Calculated properties

Measurements on FeSi2 (Cmce) at ambient pressure find a smallest direct gap of 0.83 eV and a hole mass of 0.9 m_e (multi-band fit to Udono's measured conductivity). HSE06 gives FeSi2 in Cmce (at 4 GPa) a calculated minimum direct band gap of 1.815 eV and a mh* (harmonic average over directions) of 0.268 m_e.